According to PET-OMAD-S (machine-learned potential), ZnBaSb₂ [P4/nmm, #129] (+1.6% isotropic strain within the (001) plane) has a mean atomic volume of 29.4 Å^3/atom.

Experimentally, SbF3 (Ama2) has an optical gap of 4.3 eV (UV-vis-NIR absorption edge). At the HSE06 hybrid DFT level, SbF₃ [Fm-3m, #225] shows a computed energy band gap of 5.04 eV.

According to r2SCAN meta-GGA, Lu₅SbBi₄ [I4/m, #87] (using the Y₅SbBi₄ cell parameters) has a computed energy band gap of 0.00 eV.

At the HSE06 hybrid DFT level, Hf₂Zr₂C₃N [R-3m, #166] (remark: doubtful: it includes the strain energy of another functional's geometry) shows a heat of formation of -1.32 eV per atom.

According to r2SCAN meta-GGA, Ni₃La₂ [Cmce, #64] (+2% [001] uniaxial strain) has a d_max from Ni to its first coordination shell of 2.515 Å and an average Poisson strain of -0.841 %.

At the SevenNet-l3i5+D3(BJ) (machine-learned potential) level, C16H10ZnN4O2 [P-1] (-2.4% uniaxial strain along [100]) shows a mean atomic volume of 9.3 Å^3/atom.

At the mBEEF level, Hf₆NO [P-3, #147] (+2% isotropic strain within the (0001) plane) shows a density of states within about 0.4 eV of the Fermi energy of 0.548 states/eV per atom.

At the HSE06 hybrid DFT level, FeMn [P6mm, #183] shows a magnetization M of 3.36 μB/atom.

According to PET-MAD-S 1.6 (machine-learned potential), V₃HfO₆ [R-3, #148] (-2.4% isotropic strain within the (0001) plane) has a ΔE vs. the undeformed cell of 11.71 meV per atom and a mean in-plane normal stress in the tension-positive convention of -6.413 GPa.

According to HSE06 hybrid DFT, Co₃Pd [P6₃/mmc, #194] (120-degree spin ordering) has a magnetization M of 0.00 μB/atom.

At the mBEEF level, monoclinic AgCNS (-3% [100] uniaxial strain) shows a computed direct gap E_g,dir of 3.075 eV.

According to PET-OMat-S (machine-learned potential), La₈As₂Sb₂SeS₃ [C2/m, #12] has a Hill-averaged shear modulus G_H of 34.18 GPa, a modulus of elasticity (Hill average) of 87.30 GPa, a Poisson's ratio (Voigt–Reuss–Hill average) of 0.277, a longitudinal wave speed c_L in a polycrystal of 4.310 km s⁻¹, a S-wave velocity of the polycrystalline material of 2.393 km s⁻¹ and a Debye temperature derived from elastic moduli of 257.7 K.

According to r2SCAN meta-GGA, CuCo₆Ti₅ [Immm, #71] (+3% [001] uniaxial strain) has a lattice parameter along the a axis of 4.070 Å, a cell length b of 5.931 Å, a cell parameter along the c axis of 12.40 Å, a density of 7.282 g/cm^3, an average nearest-neighbor distance ⟨d_NN⟩ of 2.483 Å and a minimum first-shell distance around Ti of 2.447 Å.

According to HSE06+D3, C16H24Br4CuN2 [C2] (remark: doubtful) has a harmonic mean of the directional hole effective masses of 5.409 m_e.

At the DFT (PBEsol) level, LaVS4 [I41/a] shows a bulk modulus B of 67 GPa.

At the sX-LDA level, HfSi₃C₄ [Amm2, #38] shows an average electron effective mass of 0.41 m_e.